First-principles data

Q: What does HSE06 give for AgTa3V2O13 (P1)?
A: The calculated least direct gap is 3.82 eV.

Task: estimate the HSE06 result for B2AsP (Pca21).
Answer: calculated least direct gap 1.97 eV

Q: What does HSE06 give for Cs11Sb3O13 (Pm)?
A: The calculated least direct gap is 1.96 eV.

Q: What does HSE06 give for BaZrTeO6 (P312)?
A: The calculated least direct gap is 4.41 eV.

Q: What does HSE06 give for Mg2ScSbN4 (P2/c)?
A: The calculated least direct gap is 3.51 eV and the calculated band gap with spin-orbit coupling is 3.35 eV.

Q: What does HSE06 give for AgGa5Se8 (P-4)?
A: The calculated least direct gap is 1.51 eV and the calculated band gap with spin-orbit coupling is 1.41 eV.

Q: What does HSE06 give for SrCa2O3 (P-3m1)?
A: The calculated least direct gap is 5.31 eV.

Q: What does HSE06 give for PbB2O4 (R3c)?
A: The calculated least direct gap is 5.20 eV and the calculated band gap with spin-orbit coupling is 4.66 eV.

Task: estimate the HSE06 result for SrCa(SO4)2 (P-1).
Answer: calculated least direct gap 7.99 eV, density 3.45 g/cm³ and energy above competing phases 20 meV/atom

Task: estimate the r2SCAN result for chalcopyrite-type CuPN2.
Answer: calculated least direct gap 2.37 eV

Q: What does r2SCAN give for InGa3O6 (P-1)?
A: The calculated least direct gap is 2.66 eV.
Experiment gives In0.5Ga1.5O3 (alloy, monoclinic beta-Ga2O3 type (dominant), C2/m) a band gap of 4.55 eV (film).

Task: estimate the HSE06 result for Zn3GaS4Cl (P-4).
Answer: calculated least direct gap 3.15 eV and calculated band gap with spin-orbit coupling 3.13 eV

Task: estimate the HSE06 result for Gd12Mg3Al10Si6O48 (R-3).
Answer: calculated least direct gap 5.66 eV

Task: estimate the r2SCAN result for NaSr6O6(O2) (P2_1/m).
Answer: calculated least direct gap 0.67 eV

Task: estimate the HSE06 result for HoPaO4 (P4_2/mmc) (remark: 4f levels left out).
Answer: calculated least direct gap 4.68 eV

Task: estimate the HSE06 result for CuIn3Se5 (P1).
Answer: calculated least direct gap 1.19 eV and calculated band gap with spin-orbit coupling 1.12 eV
When CuIn3Se5 (phase not stated) is measured, the band gap is 1.21 eV (ordered vacancy compound, depends on preparation).

Task: estimate the HSE06 result for Sr2Ga2Se5 (Pbca).
Answer: calculated least direct gap 2.78 eV

Q: What does HSE06 give for SrLaCdNbO6 (P21)?
A: The calculated least direct gap is 5.12 eV, the density is 6.32 g/cm³ and the energy above competing phases is -12 meV/atom.

Q: What does r2SCAN+rVV10 give for MgCN2 (I-42d)?
A: The calculated least direct gap is 4.32 eV.

Task: estimate the HSE06 result for Cs3B11CH2 (I4mm).
Answer: calculated least direct gap 0.52 eV

Task: estimate the HSE06 result for Li3Cd4SbTe8 (P-4).
Answer: calculated least direct gap 0.60 eV

Q: What does HSE06 give for baria (P6_3/mmc)?
A: The calculated least direct gap is 3.75 eV and the calculated band gap with spin-orbit coupling is 3.70 eV.
As measured, BaO (NaCl type, Fm-3m) has a smallest direct gap of 3.98 eV (single crystal, 2 K, direct gap at X point). As measured, BaO (rocksalt, Fm-3m) has a band gap of 4.0 eV.

Q: What does HSE06 give for NbBO4 (I41/amd)?
A: The calculated least direct gap is 4.27 eV.

Q: What does HSE06 give for TiSi2O6 (Pbcn)?
A: The calculated least direct gap is 5.27 eV and the density is 3.22 g/cm³.